Calculated properties

We ran r2SCAN on AlGa3PAs3 in Cm (+1.6% (010) biaxial strain) and found that its volume per atom is 22.7 Å3/atom.

We ran GFN1-xTB (tight binding) on wurtzite AlAs and found that its volume per atom is 21.7 Å3/atom. In the lab, AlAs (F-43m) shows a volume of 22.67 Å³/atom (diffraction).